{"formula": "Pb2RuSnO6", "sg": "I4/m", "xc": "PBEsol", "net moment [μB per atom]": 0.20}
{"formula": "ordered PbSe0.5Te0.5", "sg": "Pm", "case": "-3% biaxial strain parallel to (010)", "xc": "GFN1-xTB (tight binding)", "energy relative to the unstrained cell [meV/atom]": 21.67, "mean in-plane stress, positive in tension [GPa]": -3.412}
{"formula": "Ga3AlAs4", "sg": "Cm", "case": "-1.5% biaxial strain in the (010) plane", "xc": "PW91", "calculated band gap [eV]": 0.72, "experiment": "Ga0.75Al0.25As (alloy, F-43m): band gap 1.81 eV (film, 300 K, direct, reflectivity)"}
{"formula": "VTiSi2", "sg": "Cmmm", "case": "on the lattice of HfTiSi2", "xc": "LDA (VWN)", "density of states within about 0.2 eV of the Fermi level [states/eV per atom]": 0.898}
{"formula": "CoPt2Fe", "sg": "I-4m2", "xc": "EAM (force field)", "bulk modulus [GPa]": 230}
{"formula": "Mg2Ni9O13", "sg": "C2/m", "xc": "PBE+U", "energy of formation [eV per atom]": -1.40}
{"formula": "PtPdSi", "sg": "F-43m", "case": "-1.5% [001] uniaxial strain", "xc": "PBE", "remark": "without LO-TO splitting", "top optical phonon [cm⁻¹]": 315}
{"formula": "cubic CaF2", "case": "under uniaxial strain of +1% in the [001] direction, other dimensions fixed", "xc": "MACE-MPA-0 (machine-learned potential)", "remark": "without LO-TO splitting", "top optical phonon [cm⁻¹]": 287, "experiment": "unstrained CaF2 (fluorite, Fm-3m): highest zone-centre phonon 320 cm⁻¹ (Raman spectroscopy)"}
{"formula": "cubic perovskite SrCoO3", "xc": "revPBE", "density of states within about 0.2 eV of the Fermi level [states/eV per atom]": 0.667, "spin polarisation near the Fermi level [%]": -74.75, "largest spin moment on one atom [μB]": 1.874, "experiment": "ordered moment 2.1 μB (cubic perovskite, polycrystal, for Co, electrochemical synthesis)"}
{"formula": "CuBr2", "case": "nanosheet", "xc": "r²SCAN+rVV10", "remark": "doubtful: it relaxed to a cell whose proportions differ from the given one's by over 8%", "ionization potential [eV]": 6.35}
{"formula": "CrWB2", "sg": "Amm2", "case": "+2.4% biaxial strain in the (100) plane", "xc": "LDA", "longest distance from B to its first shell of neighbours [Å]": 1.781, "strain normal to the (100) plane [%]": -1.544}
{"formula": "SmZnSi", "sg": "P4/nmm", "xc": "PBE", "density [g/cm³]": 6.419, "mean distance to the nearest neighbour [Å]": 2.773, "lattice constant a [Å]": 4.225, "lattice constant c [Å]": 7.066, "mean distance from the Zn site to its 4 nearest neighbours [Å]": 2.613}
{"formula": "CuBiTe2", "sg": "R3m", "xc": "PET-OMat-S (machine-learned potential)", "energy of formation [eV per atom]": 0.00, "experiment": "CuBiTe2 (phase not stated): formation enthalpy -61.3 kJ/mol, or -0.159 eV/atom (298 K, EMF)"}
{"formula": "WTe2", "case": "nanosheet, uniaxial strain of +1.6% in the sheet plane, transverse to the shortest primitive vector, no Poisson relaxation", "xc": "r²SCAN+rVV10", "energy relative to the unstrained cell [meV/atom]": 2.660, "uniaxial stress, positive in tension [N/m]": 1.477}
{"formula": "HfFe2", "sg": "Fd-3m", "xc": "PBEsol", "lowest optical phonon at the zone centre (negative if imaginary) [cm⁻¹]": 148.8}
{"formula": "Sm4Fe3Sn8", "sg": "Pmm2", "xc": "PBE", "energy of formation [eV per atom]": -0.36}
{"formula": "Sc2Mo4Al3C3", "sg": "Cmcm", "case": "+0.8% biaxial strain in the (001) plane", "xc": "PBE", "density of states within about 0.4 eV of the Fermi level [states/eV per atom]": 0.591, "energy relative to the unstrained cell [meV/atom]": 1.361, "mean in-plane stress, positive in tension [GPa]": 2.172}
{"formula": "ordered Hf0.5Ti0.5O2", "sg": "Pc", "xc": "PBE", "shortest distance from O to its first shell of neighbours [Å]": 1.844}
{"formula": "ordered AlSe0.75S0.25", "sg": "P3m1", "xc": "LDA", "bulk modulus [GPa]": 32}
{"formula": "Al2Ga2SiO8", "sg": "C2/m", "xc": "PBE0@PBE", "calculated band gap [eV]": 6.06}
{"formula": "MgZn3O4", "sg": "P3m1", "case": "+4.5% uniaxial strain along [0001]", "xc": "PBEsol0", "calculated band gap [eV]": 3.40, "experiment": "MgZn3O4 (alloy, P63mc): band gap 3.83 eV (film, optical absorption)"}
{"formula": "Ba2SrTi3O9", "sg": "Amm2", "case": "+1.2% biaxial strain parallel to (001)", "xc": "rigid-ion Morse (force field)", "remark": "doubtful", "energy relative to the unstrained cell [meV/atom]": 3.807, "mean in-plane stress, positive in tension [GPa]": 3.976}
{"formula": "InSb", "case": "+2% biaxial strain parallel to (111)", "xc": "PBE", "lattice constant a [Å]": 6.700, "density [g/cm³]": 5.227, "mean distance to the nearest neighbour [Å]": 2.878, "shortest distance from Sb to its first shell of neighbours [Å]": 2.878, "longest distance from Sb to its first shell of neighbours [Å]": 2.909, "strain normal to the (111) plane [%]": -1.116, "experiment": "unstrained InSb (F-43m): a = 6.48 Å (300 K); unstrained InSb (zincblende, F-43m): density 5.7751 g/cm³ (300 K)"}
{"formula": "ordered Zr0.5Ti0.5O2", "sg": "P-4m2", "case": "under 6 GPa pressure", "xc": "PBE", "volume [Å³ per atom]": 10.5}